Calculated properties

compound; space group; case; measured; theory; remark; result
Li3Sb; Fm-3m; (110) surface, 4.6 Å film; Li3Sb (hexagonal, P63/mmc): electron affinity 2.9 eV (n-type photocathode); PBE; -; electron affinity 2.88 eV
ordered Sn0.5Ge0.5Te; Cm; (0 1 0) surface, 12.9 Å thick film; -; r2SCAN; -; electron affinity 4.03 eV
N3 Nb1 Ta2; P-6m2; S_{N} (next to 3 Nb and 3 Ta), substituted fraction x = 1/12; -; PBE; -; substitution energy E_sub 2.42 eV
Hf1 N3 Zr2; P-3m1; (10-10) surface, 5.5 Å thick film; -; PBEsol; -; E_vac − E_F 3.80 eV
Re1 S1 Se1; P-3m1; -; -; PET-OMAD-S (machine-learned potential); doubtful: it includes the strain energy of another functional's geometry; formation energy per atom -0.23 eV atom⁻¹
CdCl2-type NiCl2; -; Se_{Cl}, 12.5% Se doping, -2% biaxial strain in the (0001) plane; undoped NiCl2 (R-3m): band gap 4.7 eV (single crystal, 100 K, photoconductivity); r²SCANh; doubtful; "computed maximum gap around the Fermi energy 1.358 eV; computed energy separation between the highest filled and lowest empty states 0.000 eV"
Zr3Ge3N8; C2; -; -; PET-OMat-S+D3(BJ) (machine-learned potential); -; atomic volume 12.7 A^3/atom
TaNb4CN4; P3m1; -; -; PBE; doubtful: the average over energy may be far from the value at the Fermi level itself, and can even change the other way; density of states N(E) averaged over approximately E_F ± 0.4 eV 0.297 states/eV per atom
O5 Ta1 V1; Pmn2_1; (1 0 0) surface, 3.8 Å thick film; -; PBEsol; -; electron affinity 4.91 eV
ordered Hf0.5Zr0.5SSe; P-3m1; Bi_{Hf}, substituted fraction x = 1/4; -; MS2; doubtful: the k-mesh, or the interpolation on it, may be too coarse; computed maximum gap around the Fermi energy 0.485 eV
Hf2 S1; P6_3/mmc; (10-10) surface, 8.8 Å thick film; -; SevenNet-0 (machine-learned potential); -; specific surface energy 1.50 J m⁻²
RbSmS2; R-3m; -; -; PBEsol; -; magnetic moment per atom 1.25 μ_B/atom
Al3 As1 Sb2; P3m1; (11-20) surface, 8.6 Å thick film; -; PBE; -; specific surface energy 0.52 J m⁻²
Pb3 S5 Se1 Sn3; Cm; -; -; PBEsol; -; formation energy per atom -0.51 eV atom⁻¹
ordered AgIn0.5Ga0.5Se2; I-4; (1 0 0) surface, 12.0 Å thick film; bulk AgIn0.5Ga0.5Se2 (alloy, I-42d): band gap 1.4 eV (optical transmission edge); HSE06@PBE; -; computed E_gap 1.31 eV
SnSSe; P-3m1; sheet, 2 layers; -; PBE0@PBE; -; computed minimum vertical band gap 2.650 eV
purple plague (AuAl2); -; -; volume 18.00 Å³/atom (diffraction); r2SCAN; -; atomic volume 18.1 A^3/atom
tungstenite (WS2); P6_3/mmc; O_{i}×, in-plane strain: +2% biaxial, plane: (0001), cell size: 24 atoms, μ_W at the W-rich limit; -; PBE; doubtful: it includes the strain energy of another functional's geometry; ΔE_f 0.42 eV
hexagonal ZnS; -; (11-20) surface, 7.6 Å thick film; bulk ZnS (2H, P63mc): band gap 3.91 eV (2 K, gap at Gamma); HSE06@PBE; -; computed E_gap 3.94 eV
HfTaSe4; P2/m; sheet, 1 layer; -; rev-vdW-DF2; -; E_vac − E_F 4.99 eV
ordered Hf0.5Zr0.5S1.5Se0.5; P3m1; Te_{S} (site 1 of 3), substituted fraction x = 1/12; -; HSE06@PBE; -; "computed maximum gap around the Fermi energy 1.209 eV; computed energy separation between the highest filled and lowest empty states 1.209 eV"
Si1 Ta1 Ti1 Zn1; Fmmm; -; -; PBEsol; doubtful: the cell and its end members may not have kept one structure; ΔH_mix relative to Ti2ZnSi (Pmmm) and Ta2ZnSi (Pmmm) -21.72 meV/atom
Ga3P2As; P3m1; -; -; LDA; -; computed minimum vertical band gap 1.266 eV
alpha-PbO2-type GeO2; Pbcn; (100) surface, 8.7 Å film; -; LDA; -; electron affinity 7.04 eV